{"compound": "ilmenite-type zinc metasilicate", "space_group": "R-3", "system": "uniaxial strain ∥ [1-100]: -2.25%", "method": "PBEsol", "strain energy [meV/atom]": 4.814, "uniaxial stress (tension positive) [GPa]": -7.469}
{"compound": "ZnO", "space_group": "P3m1", "system": "-1.2% biaxial strain in the (0001) plane", "observed": "unstrained ZnO (P63mc): volume 11.90 Å³/atom (298 K, diffraction)", "method": "PET-OMat-S (machine-learned potential)", "mean atomic volume [Å^3/atom]": 12}
{"compound": "Ba2SrNa", "space_group": "Pmmm", "method": "LDA", "density of states within about 0.2 eV of the Fermi energy [states/eV per atom]": 1.145, "average electron speed at the Fermi level [10⁵ m/s]": 2.937}
{"compound": "BaCaBiAsO6", "space_group": "R3", "method": "r²SCAN", "hole eff. mass (directional harmonic avg.) [m_0]": 1.259}